Within DFT-HSE06, AuHgSc [#194] is found to have a ΔE_f of -0.61 eV atom⁻¹.

Within vdW-DF2, TiS2 [Pa-3] is found to have a ΔE_f of -1.20 eV atom⁻¹. When TiS2 (P-3m1) is measured, the formation enthalpy is -426.9 kJ/mol (powder, combustion calorimetry).

Within MACE-MPA-0 (machine-learned potential), CrFe3PtNi [Pm] is found to have a ΔE_f of 0.03 eV atom⁻¹.

CdHgO6V2 [#1] (ordered, space group P1, 50% unlike pairs) was studied in AM05 (remark: doubtful: it includes the strain energy of another functional's geometry), where its ΔE_f equals -1.82 eV atom⁻¹.

Within PET-MAD-S 1.6 (machine-learned potential), NbSeTa [#74] (remark: doubtful: it includes the strain energy of another functional's geometry) is found to have a ΔE_f of -0.57 eV atom⁻¹.

Within DFT-r2SCAN, Hf2Si6C7Ge [R3m] is found to have a ΔE_f of -0.08 eV atom⁻¹.

Within LAK, OY3Zr [#221] is found to have a ΔE_f of -1.12 eV atom⁻¹.

C4Nb4Ta [#87] was studied in DFT-PBEsol, where its ΔE_f equals -0.67 eV atom⁻¹.

C22H15F2O6P [#1] was studied in r2SCAN+D3(BJ), where its ΔE_f equals -0.40 eV atom⁻¹.

MgZrCo2 [Fm-3m] was studied in DFT (LDA), where its ΔE_f equals -0.24 eV atom⁻¹.

MgZnLa2Al2 [Immm] was studied in DFT-PBEsol, where its ΔE_f equals -0.27 eV atom⁻¹.

ordered Hf0.75Ti0.25Se2 [#166] was studied in BEEF-vdW (remark: doubtful: it includes the strain energy of another functional's geometry), where its ΔE_f equals -1.24 eV atom⁻¹.